Calculated properties

HgMgSeTe (R3m) / GGA-PBEsol (remark: without LO-TO splitting) / highest zone-center phonon frequency: 248 cm⁻¹
GaLiO2 (P4/mmm), +0.8% axial strain in the [001] direction / DFT-LDA (remark: without LO-TO splitting) / highest zone-center phonon frequency: 666 cm⁻¹
Co7PtPd6 (P4/mmm) / EAM (force field) (remark: without LO-TO splitting) / highest zone-center phonon frequency: 258 cm⁻¹
CdHgSe2 (P-4m2), ε_biax = -1.5% in the (001) plane / Stillinger-Weber (force field) (remark: without LO-TO splitting) / highest zone-center phonon frequency: 247 cm⁻¹
C4Si3W (P3m1) / r²SCAN (remark: without LO-TO splitting) / highest zone-center phonon frequency: 843 cm⁻¹
IrO2 (P4_2/mnm), ε_biax = +1.5% in the (001) plane / GGA-PBEsol (remark: without LO-TO splitting) / highest zone-center phonon frequency: 726 cm⁻¹ [experiment: unstrained IrO2 (rutile, P42/mnm): highest zone-centre phonon = 752 cm⁻¹ (A1g, highest of Raman-active modes only, Raman scattering)]
Si11Sn (P3m1) / GFN1-xTB (tight binding) (remark: without LO-TO splitting) / highest zone-center phonon frequency: 466 cm⁻¹
rock-salt AlAs (Fm-3m) / PET-MAD-S 1.6 (machine-learned potential) (remark: without LO-TO splitting) / highest zone-center phonon frequency: 192 cm⁻¹ [experiment: AlAs (zinc blende, F-43m): highest zone-centre phonon = 363 cm⁻¹ (Raman)]
CCa3Te (Pm-3m) / GGA-PBEsol (remark: without LO-TO splitting) / highest zone-center phonon frequency: 361 cm⁻¹
InSbSeTe2, atomically thin sheet / GGA-PBEsol (remark: without LO-TO splitting) / highest zone-center phonon frequency: 184 cm⁻¹
B2 RuSc (Pm-3m), -2.4% axial strain in the [001] direction / MACE-MPA-0 (machine-learned potential) (remark: without LO-TO splitting) / highest zone-center phonon frequency: 174 cm⁻¹
rock-salt TiC (Fm-3m), at 5 GPa / GGA-PBEsol (remark: without LO-TO splitting) / highest zone-center phonon frequency: 559 cm⁻¹
NZr (P6_3/mmc), ε_biax = +3% in the (0001) plane / DFT-LDA (remark: without LO-TO splitting) / highest zone-center phonon frequency: 653 cm⁻¹
kotulskite (PdTe) (P63/mmc) / GGA-PBEsol (remark: without LO-TO splitting) / highest zone-center phonon frequency: 186 cm⁻¹
Ag2Sc (I4/mmm) / GGA-PBE (remark: without LO-TO splitting) / highest zone-center phonon frequency: 203 cm⁻¹
beta-Ge3N4 (P6_3/m) / r²SCAN+D3(BJ) (remark: without LO-TO splitting) / highest zone-center phonon frequency: 925 cm⁻¹ [experiment: Ge3N4 (Fd-3m): highest zone-centre phonon = 856 cm⁻¹ (powder, Raman spectroscopy)]
GeS2Se2Sn, atomically thin sheet, under an in-plane biaxial strain of +2.4% / GGA-PBEsol (remark: without LO-TO splitting) / highest zone-center phonon frequency: 331 cm⁻¹
Mg2PCl (P-6m2) / GGA-PBEsol (remark: without LO-TO splitting) / highest zone-center phonon frequency: 340 cm⁻¹
O8Si3Sn (C2) / rigid-ion Morse (force field) (remark: without LO-TO splitting) / highest zone-center phonon frequency: 1057 cm⁻¹
fluorite-type F2Pb / GGA-PBE (remark: without LO-TO splitting) / highest zone-center phonon frequency: 239 cm⁻¹ [experiment: highest zone-centre phonon = 257 cm⁻¹ (300 K, Raman scattering)]
Hg2SeTe (R3m) / Stillinger-Weber (force field) (remark: without LO-TO splitting) / highest zone-center phonon frequency: 206 cm⁻¹
Si2Ta (Fddd) / CHGNet 0.3.0 (machine-learned potential) (remark: without LO-TO splitting) / highest zone-center phonon frequency: 295 cm⁻¹
GeSi (Cm), ε_biax = +1.6% in the (010) plane / MACE-MPA-0 (machine-learned potential) (remark: without LO-TO splitting) / highest zone-center phonon frequency: 389 cm⁻¹ [experiment: Si0.5Ge0.5 (diamond-type random alloy, Fd-3m): highest zone-centre phonon = 490 cm⁻¹ (film, 300 K, Raman scattering)]
GeHfO4 (Cmmm) / GGA-PBE (remark: without LO-TO splitting) / highest zone-center phonon frequency: 763 cm⁻¹